Computed values

r2SCAN gives chalcopyrite ZnSnAs2 a formation energy of -0.3 eV per atom. In experiments on ZnSnAs2 (I-42d), the formation enthalpy is -58.6 kJ/mol.

r2SCAN predicts that Hf3Se2S4 (C2/m) has a formation energy of -1.7 eV per atom.

r2SCAN predicts that orthorhombic YAsO4 (Cmcm, no. 63) has a formation energy of -2.5 eV per atom.

r2SCAN gives monoclinic Hf4ZnC3Br (P21/m, no. 11) a formation energy of -0.9 eV per atom.

HSE06+D3 gives trigonal Cd7PdCl12F6 (P312, no. 149) a formation energy of -1.5 eV per atom.

r2SCAN predicts that RbSc2Ti3N6 (P21/m) has a formation energy of -1.7 eV per atom.

r2SCAN predicts that tetragonal Sc2N (I4/m, no. 87) has a formation energy of -1.2 eV per atom.

r2SCAN predicts that tetragonal Ni6PtGe (P4/mmm, no. 123) has a formation energy of -0.1 eV per atom.

r2SCAN gives Ti5Re2O14 (P21/c) a formation energy of -2.8 eV per atom.

r2SCAN gives Pd2Hg2Al (I4/mmm) a formation energy of -0.5 eV per atom.

HSE06+D3 predicts that Si2H2S3 (Pnma) has a formation energy of -0.5 eV per atom.

r2SCAN gives orthorhombic Cs2Hg3C22 (Cmmm, no. 65) a formation energy of 0.0 eV per atom.

BEEF-vdW predicts that tetragonal ScNbF7 (P42nm, no. 102) has a formation energy of -3.5 eV per atom.

r2SCAN predicts that monoclinic ThCo3 (P21/m, no. 11) has a formation energy of 0.1 eV per atom.

r2SCAN+U predicts that monoclinic Mg3NiV4P16O48 (P2, no. 3) has a formation energy of -2.5 eV per atom.

r2SCAN gives Ga3Si6N11 (P-62m) a formation energy of -0.9 eV per atom.

r2SCAN predicts that FeIn2 (P4/mmm) has a formation energy of 0.1 eV per atom.

r2SCAN+U gives YCuO2 (Pnma) (no spin) a formation energy of -2.7 eV per atom.

r2SCAN predicts that trigonal Ba21OSe6S8F12 (P-31m, no. 162) has a formation energy of -3.1 eV per atom.

PBEsol gives orthorhombic Mo2GaB2 (Pmmn, no. 59) a formation energy of -0.4 eV per atom.

r2SCAN+rVV10 predicts that K3Na2In4I9 (I4/mmm) has a formation energy of -1.1 eV per atom.

r2SCAN+D4 gives orthorhombic GeSi4H2 (Cmcm, no. 63) a formation energy of 0.0 eV per atom.

r2SCAN+rVV10 predicts that Ca3WO6 (P21/c) has a formation energy of -3.1 eV per atom. Measurements on Ca3WO6 (P21/c) find a formation enthalpy of -2930 kJ/mol (298 K, thermochemical tables).

r2SCAN predicts that hexagonal Na3NiAu2Bi3 (P-62m, no. 189) has a formation energy of -0.3 eV per atom.

r2SCAN predicts that B1 CeC has a formation energy of -0.2 eV per atom.

r2SCAN gives ZnScAlO4 (R3m) a formation energy of -3.0 eV per atom.

r2SCAN gives monoclinic Sc7C5 (C2/m, no. 12) a formation energy of -0.6 eV per atom.

r2SCAN+rVV10 gives orthorhombic CsCuZrSe3 (Cmcm, no. 63) a formation energy of -1.3 eV per atom.

PBEsol gives orthorhombic TaWTcC2N (Amm2, no. 38) a formation energy of -0.5 eV per atom.

r2SCAN+rVV10 gives trigonal ordered HfTe0.25Se1.75 (P3m1, no. 156) a formation energy of -1.5 eV per atom.

r2SCAN predicts that hexagonal LaCo2 (P6/mmm, no. 191) has a formation energy of 0.0 eV per atom.

r2SCAN gives K3Sr5Ge4Ta4O24 (P4/mmm) a formation energy of -2.7 eV per atom.